Simulation summary

PW91 gives rock-salt lutetium monosulfide a volume of 19.6 Å³ per atom. In the lab, it shows a volume of 19.12 Å³/atom (diffraction).
DFT (PBE) predicts that niobyl arsenate (space group P4/nmm) ([110] axis strained uniaxially by -2%) has a mean transverse strain of 0.845 %.
PET-OMat-S (machine-learned potential) gives lithium aluminum ditelluride (space group R3m) (remark: without LO-TO splitting) a top optical phonon of 383 cm⁻¹.
DFT (PBE) gives a sheet of PbSSeSn (remark: doubtful: it includes the strain energy of another functional's geometry) an energy of formation of -0.43 eV per atom.
DFT-LDA gives C$_{2}$Mo$_{3}$N$_{2}$Nb (space group Pm) a lowest optical phonon at the zone centre (negative if imaginary) of 168.1 cm⁻¹.
PBE+U predicts that CuMnO$_{2}$Tl (space group Pnma) has a largest spin moment on one atom of 4.310 μB.
PBE+D3(BJ) gives AsF$_{6}$Sb (space group Pm) (sheared by +5.4% between the [100] and [010] axes) a hole mass (harmonic mean over directions) of 2.088 m_e, an energy relative to the unstrained cell of 1.021 meV/atom and a shear stress of 0.449 GPa.
DFT-LDA gives zinc monoxide a calculated smallest direct gap of 0.809 eV. In experiments on it, the band gap is 3.3 eV (hexagonal).
PET-OMat-S (machine-learned potential) gives PbSiGe2 (space group P-4m2) (+2.4% uniaxial strain along [100]) a volume of 27.4 Å³ per atom.
DFT (PBEsol) predicts that Al$_{2}$LuO$_{6}$Y (space group P-3m1) (+1% (10-10) biaxial strain) has a mean electron mass of 0.38 electron masses.
r2SCAN meta-GGA gives bct Si (space group I4/mmm) a lowest optical phonon at the zone centre (negative if imaginary) of 155.3 cm⁻¹.
EAM (force field) gives CoFe$_{3}$Ni$_{5}$Pt$_{3}$ (space group Pmm2) (-1.5% (001) biaxial strain) a volume of 11.6 Å³ per atom.
r2SCAN meta-GGA predicts that Mg2ZnO3 (space group P-3m1) (+1.6% uniaxial strain along [0001]) has a volume of 9.5 Å³ per atom.
DFT (PBEsol) gives Ge$_{9}$Pb (space group Imm2) ([100] axis strained uniaxially by -4.5%) a volume of 24.9 Å³ per atom.
r2SCAN+rVV10 gives MnPS3 (space group C2/m) (+1.5% uniaxial strain along [010]) a net moment of 0.00 μB per atom.
PET-OMat-S (machine-learned potential) gives Al$_{3}$CoCuNi (space group P3m1) (remark: without LO-TO splitting) a top optical phonon of 333 cm⁻¹.
DFT (PBE) predicts that Hf$_{3}$O$_{8}$Zr (space group P-42m) ([001] axis strained uniaxially by +2%) has an energy relative to the unstrained cell of 3.146 meV/atom and a uniaxial stress, positive in tension of 4.495 GPa.
DFT-LDA predicts that AlAs$_{2}$In$_{3}$P$_{2}$ (space group Cm) has a hole mass (harmonic mean over directions) of 0.101 m_e.
DFT (PBEsol) gives NaPb3 (space group P4/mmm) (remark: doubtful: the k-mesh, or the interpolation on it, may be too coarse) a mean distance to the nearest neighbour of 3.384 Å, a lattice constant a of 4.785 Å and a lattice constant c of 4.974 Å.
rev-vdW-DF2 predicts that Co$_{5}$CuSn$_{2}$ (space group Pmm2) has a calculated band gap of 0.00 eV.
r2SCAN meta-GGA predicts that rhombohedral potassium metaniobate (uniaxially strained by +1% along [11-20], zero transverse strain) (remark: doubtful) has a hole mass (harmonic mean over directions) of 1.652 m_e.
DFT-LDA gives MnO$_{8}$Zn$_{6}$ (space group Fm-3m) a volume of 9.8 Å³ per atom.
HSE06@PBE predicts that Sn2S3Se (space group P3m1) (+0.75% shear strain between [11-20] and [1-100]) has a calculated smallest direct gap of 1.741 eV.
DFT (PBEsol) gives BIn$_{3}$P$_{4}$ (space group P-43m) (0.5 GPa) a volume of 21.0 Å³ per atom.